* YLuO3 (yttrium lutetium oxide) in P3m1, no. 156, (11-20) plane strained biaxially by +2%: PET-MAD-S 1.6 (machine-learned potential) volume per atom 13 Å³ per atom
* cubic perovskite CaHfO3: r2SCAN meta-GGA volume per atom 13 Å³ per atom
* B-phase VO2: DFT (PBEsol) volume per atom 11 Å³ per atom [experimental value: volume = 11.42 Å³/atom (diffraction)]
* Ta2NbC3 in P3: SevenNet-l3i5 (machine-learned potential) volume per atom 12 Å³ per atom